[r2SCAN] type-A NiSi2/Si interface with a doping concentration of 3 × 10²⁰ cm⁻³: depth of the electron chemical potential in the slab's own bands = 0.00 eV, log10 of the n-type specific contact resistance = -8.81 Ω cm², log10 specific contact resistivity, p-type = -8.90 Ω cm²
[PBE] PtPb intermetallic in P63/mmc, (11-20) surface plane: surface energy = 0.67 J m-2
[r²SCAN] Heusler Au2ZrIn, (110) surface plane: WF = 4.57 eV
[r²SCAN] LaRu2BeGa2 intermetallic in P4/mmm: formation energy per atom = -0.51 eV per atom
[DD-r2SCANH] Li2BeSiO4 in Pc: theoretical E_gap = 10.40 eV
[r2SCAN+rVV10] Ba4Ge4H in Pmm2: theoretical density = 5.33 g/cc, atomisation energy per atom = 3.75 eV per atom, Fermi-level density of states = 0.309 per eV per atom
[LDA] rhombohedral ZnIn2S4 in R3m, compare: structure: V0 (LDA) = 21.72 Å³/atom, LDA formation energy = -0.606 eV per atom; vs observed: volume 22.65 Å³/atom (diffraction)
[r²SCAN] calcium aluminum phosphide (Ca3Al2P4) in C2/c: cell volume per atom = 22.3 Å³/atom